InAl2GaSe6 (Cm) by SevenNet-0 (machine-learned potential) (remark: doubtful: it relaxed to a cell whose proportions differ from the given one's by over 8%) → lowest optical phonon frequency at Γ (imaginary shown as negative) 32.90 cm^-1
Ga3AlPAs3 (No. 38), -1.6% uniaxial strain parallel to [010] by HSE06@PBE → computed lowest direct bandgap 1.404 eV
V2NbC3 (No. 164) by MACE-MPA-0 (machine-learned potential) (remark: without LO-TO splitting) → highest-frequency Γ mode without LO–TO splitting 623 cm^-1
tetrataenite (NiFe), P = 5 GPa by DFT-r2SCAN → electronic density of states near the Fermi level (within about 0.2 eV) 0.575 states/eV per atom, Fermi-surface average of vF 5.529 10⁵ m/s, spin polarisation in the vicinity of the Fermi level -57.61 %, largest on-site spin moment 3.073 μ_B [lab value: Fe0.5Ni0.5 (alloy, Fm-3m) at ambient pressure: ordered moment 2.6 μB (for Fe, neutron diffraction and magnetometry)]
hexagonal YAlO3 (P63/mmc) by MACE-MPA-0+D3(BJ) (machine-learned potential) → ΔHf -3.46 eV atom⁻¹ [lab value: YAlO3 (perovskite, Pnma): formation enthalpy -1813.4 kJ/mol, or -3.7589 eV/atom (298 K)]
calcium zirconium trioxide (No. 99) by DFT-PBEsol → effective mass of electrons 0.64 m0
TiSi3O8 (No. 156) by DFT (LDA) → directional harmonic mean hole mass ⟨1/mh*⟩⁻¹ 1.438 m0
ScGa2BN4 (Pm) by DFT (LDA) → effective mass of electrons 0.27 m0
KSr2AsI2 (No. 187) by DFT-PBEsol → Debye temperature ΘD from the average sound velocity 179.8 K
AgAu3S2 (No. 12), constrained to the KAu3S2 lattice by HSE06@PBE → computed band-gap energy 0.92 eV
monoclinic ZrO2 (P21/c) by DFT (LDA) → volume per atom 11.4 Å^3/atom [lab value: volume 11.72 Å³/atom (diffraction)]
tiemannite (mercury(II) selenide), biaxially strained by +2.4% in the (111) plane by PBEsol+D3(BJ)-ATM → volume per atom 28.7 Å^3/atom [lab value: unstrained HgSe (F-43m): volume 28.07 Å³/atom (diffraction)]
CuGaBTe4 (I-4), -2% uniaxial strain along [001] by DFT-PBE → unit cell dimension a 5.569 Å, cell length c 11.82 Å, volumetric mass density 5.928 g/cm^3, average nearest-neighbor distance 2.390 Å, shortest Te–neighbor distance in the first coordination shell 2.297 Å, longest Te–neighbour distance in the first coordination sphere 2.663 Å
Pb2TiHfO6 (No. 123), P = 8 GPa by HSEsol → computed band-gap energy 2.77 eV
C16 Zr2Ni (No. 140), -4.5% uniaxial strain parallel to [100] by DFT-PBE → volume per atom 18.4 Å^3/atom [lab value: unstrained Zr2Ni (I4/mcm): volume 18.47 Å³/atom (diffraction)]
YLuCl6, ultrathin sheet, in-plane εxx = εyy = +3% by DFT-PBE → total energy per atom referenced to zero strain 5.782 meV atom⁻¹, mean in-plane 2D stress (positive = tensile) 0.764 N/m
CuGeSe2 (No. 99) by r²SCAN+rVV10 → electronic density of states near the Fermi level (within about 0.2 eV) 0.323 states/eV per atom, Fermi-surface average of vF 6.428 10⁵ m/s
gray selenium (Se) by DFT-PBEsol → single-crystal elastic constant C33 104.9 GPa, single-crystal elastic constant C44 39.63 GPa, polycrystalline Poisson's ratio ν (Hill average) 0.225, Debye temperature ΘD from the average sound velocity 219.7 K [lab value: C33 83.6 GPa (at room temperature, on a single crystal), C44 14.9 GPa (hexagonal, single crystal, 300 K), Poisson's ratio 0.27 (from measured elastic constants, ultrasonic), Debye temperature 151.7 K (hexagonal, calorimetric)]
BaSnO2S (No. 123) by r²SCAN+D3(BJ) → Fermi-level density of states 0.059 states/eV per atom
Zr4In2BO (No. 164) by DFT-r2SCAN → Fermi-level density of states 0.536 states/eV per atom
InGaSSe, ultrathin sheet, uniaxial ΔL/L0 = +4.8% along the in-plane direction orthogonal to a shortest lattice vector by PBEsol+D3(BJ) (remark: doubtful) → E_vac − E_VBM 6.04 eV
corundum-type diindium trioxide, biaxially strained by +2% in the (0001) plane by DFT-PBEsol → unit cell dimension a 5.617 Å, cell length c 14.21 Å, volumetric mass density 7.122 g/cm^3, average nearest-neighbor distance 2.149 Å, shortest In–neighbor distance in the first coordination shell 2.149 Å, longest In–neighbour distance in the first coordination sphere 2.272 Å [lab value: unstrained In2O3 (hexagonal, R-3c): density 7.311 g/cm³; unstrained In2O3 (α, corundum, R-3c): a = 5.487, c = 14.51 Å]
Ga4Al2P3As3 (P3m1), -0.5% uniaxial strain along [11-20] by HSE06@PBE → computed band-gap energy 1.60 eV
In2AlSb3 (No. 156) by DFT-PBEsol → unit cell dimension a 4.529 Å, cell length c 11.06 Å, volumetric mass density 5.254 g/cm^3, average nearest-neighbor distance 2.741 Å
Y3SbTe6, sheet by DFT-HSE06 (remark: doubtful) → E_vac − E_VBM 6.40 eV
GaAlAsSb (No. 156), +0.8% uniaxial strain parallel to [0001] by DFT-PBE (remark: without LO-TO splitting) → highest-frequency Γ mode without LO–TO splitting 310 cm^-1
InScO3 (No. 156) by vdW-DF-cx (remark: doubtful) → directional harmonic mean hole mass ⟨1/mh*⟩⁻¹ 0.991 m0
MgZn3S4 (P3m1), -0.75% biaxial strain in the (0001) plane by DFT-PBEsol → total energy per atom referenced to zero strain 1.000 meV atom⁻¹, mean in-plane stress (negative in compression) -1.071 GPa
MgZnO2 (P-4m2) by DFT-r2SCAN → volume per atom 11.8 Å^3/atom
LaPt2GePb (No. 25) by DFT-PBEsol → volumetric mass density 12.54 g/cm^3, average nearest-neighbor distance 2.714 Å, unit cell dimension a 4.444 Å, length of lattice vector b 4.459 Å, cell length c 10.81 Å, average Pb-site bond length (first coordination sphere) 2.703 Å
SnZnO2 (No. 99), P = 1 GPa by mBJ (remark: doubtful) → directional harmonic mean hole mass ⟨1/mh*⟩⁻¹ 0.903 m0
AuAgPdSn (P3m1), on the lattice of AuCuPdSn by DFT-PBEsol → electronic density of states near the Fermi level (within about 0.2 eV) 0.384 states/eV per atom, Fermi-surface average of vF 8.039 10⁵ m/s